{"compound": "Ca₂Pd₃Ga", "space_group": "R-3m", "method": "revTPSS", "density of states within about 0.2 eV of the Fermi level [states/eV per atom]": 0.406}
{"compound": "Zr₂RuIn", "space_group": "P4/mmm", "method": "AM05", "volume [Å³/atom]": 19.5}
{"compound": "CsLiMgS₂", "space_group": "C2/m", "method": "DFT-PBEsol", "lowest optical phonon at the zone centre (negative if imaginary) [cm⁻¹]": 43.50, "mean electronic relative permittivity": 4.023, "long-wavelength refractive index (mean over directions)": 2.006}
{"compound": "YMg5", "space_group": "P6/mmm", "method": "DFT-r2SCAN", "density of states within about 0.2 eV of the Fermi level [states/eV per atom]": 0.520, "Drude plasma energy (mean over directions) [eV]": 4.543, "Drude plasma energy (in the basal plane) [eV]": 4.222, "Drude plasma energy (along c) [eV]": 5.124, "resistivity times mean free path, ρλ (mean over directions) [10⁻¹⁶ Ω m²]": 15.41, "resistivity times mean free path, ρλ (in the basal plane) [10⁻¹⁶ Ω m²]": 17.31}
{"compound": "CuAgHgSiTe₄", "space_group": "I-4", "method": "revTPSS", "remark": "doubtful: it includes the strain energy of another functional's geometry", "formation energy [eV/atom]": -0.02}
{"compound": "MgAu₂Al", "space_group": "Fm-3m", "method": "DFT-r2SCAN", "calculated band gap [eV]": 0.00}
{"compound": "Pb₂HgSnS₄", "space_group": "Pmm2", "method": "SCAN", "density of states within about 0.2 eV of the Fermi level [states/eV per atom]": 0.114}
{"compound": "CrRh₂", "space_group": "Immm", "system": "on the lattice of MoRh2", "method": "DFT-PBEsol", "net magnetic moment [μB/atom]": 0.07}
{"compound": "InGaAl₃Sb₅", "space_group": "R3m", "method": "DFT-PBEsol", "remark": "without LO-TO splitting", "highest zone-center phonon frequency [cm-1]": 322}
{"compound": "TiNb5W2Al4", "space_group": "I4mm", "method": "r2SCAN+SOC", "volume [Å³/atom]": 16.6}
{"compound": "Ti₂AlO", "space_group": "P6₃/mmc", "method": "WC", "remark": "doubtful: it includes the strain energy of another functional's geometry", "formation energy [eV/atom]": -1.55}
{"compound": "AgSn", "space_group": "P4/nmm", "method": "AM05", "formation energy [eV/atom]": 0.01}
{"compound": "Cs₃Bi₂Br₉ perovskite", "system": "-3% biaxial strain in the (0001) plane", "method": "GW (G0W0 from r2SCAN)", "calculated smallest direct gap [eV]": 4.252, "measured": "unstrained Cs3Bi2Br9 (trigonal layered perovskite derivative, P-3m1): optical gap = 2.6 eV (powder, UV-vis diffuse reflectance)"}
{"compound": "NiAlGe", "space_group": "F-43m", "system": "+2.4% uniaxial strain along [110], other dimensions held", "method": "MS-PBEl", "density of states within about 0.2 eV of the Fermi level [states/eV per atom]": 0.341, "mean Fermi velocity [10⁵ m/s]": 8.932, "energy relative to the unstrained cell [meV/atom]": 5.086, "uniaxial stress, positive in tension [GPa]": 4.552}
{"compound": "TiOs2Ge", "space_group": "Fm-3m", "method": "DFT-PBEsol", "density of states within about 0.2 eV of the Fermi level [states/eV per atom]": 0.054, "shear modulus (Hill average) [GPa]": 124.6, "Young's modulus (Hill average) [GPa]": 325.1, "elastic constant C11 [GPa]": 462.6, "elastic constant C12 [GPa]": 185.4, "elastic constant C44 [GPa]": 116.0}
{"compound": "Mg2ZnSTe2", "space_group": "Imm2", "method": "DFT-PBEsol", "static dielectric constant": 9.1}
{"compound": "tetragonal Cu₂CdGeSe₄", "system": "-1.2% biaxial strain in the (001) plane", "method": "DFT-r2SCAN", "lowest optical phonon at the zone centre (negative if imaginary) [cm⁻¹]": 46.59}
{"compound": "ZrNbV₄", "space_group": "F-43m", "method": "DFT-HSE06", "volume [Å³/atom]": 15.5}
{"compound": "V₂C", "space_group": "P-31m", "method": "DFT (LDA)", "density of states within about 0.2 eV of the Fermi level [states/eV per atom]": 0.537}
{"compound": "C15 Laves phase BaPd₂", "method": "DFT-r2SCAN", "remark": "doubtful: two programs disagree under PBEsol", "electron-phonon coupling constant λ": 0.130}
{"compound": "KSnP", "space_group": "R3m", "method": "DFT-PBEsol", "lowest optical phonon at the zone centre (negative if imaginary) [cm⁻¹]": 94.44}
{"compound": "SrTiSi₂O₇", "space_group": "Cmcm", "system": "+1.5% uniaxial strain along [001]", "method": "DFT-PBEsol", "static dielectric constant": 11.1}
{"compound": "Zn₂SSe", "space_group": "R3m", "system": "+2% biaxial strain in the (0001) plane", "method": "DFT-HSE06", "calculated band gap [eV]": 2.58}
{"compound": "Ta2TiWSi4", "space_group": "Pmm2", "method": "DFT-PBEsol", "density of states within about 0.2 eV of the Fermi level [states/eV per atom]": 0.436}